| Formula | Space group | observed | Theory | Result |
|---|---|---|---|---|
| LaNi12B6 | Cmc21 | a = 9.598, b = 7.414, c = 11.075 Å (diffraction, on the paper's own axes) | r²SCAN+rVV10 | unit-cell edge length a 9.515 Å; b-axis lattice constant 7.332 Å; c-axis length 10.970 Å |
| Th₇Rh₃ | #186 | a = 10.02 Å (D10_2) | r²SCANh | unit-cell edge length a 9.962 Å; c-axis length 6.324 Å |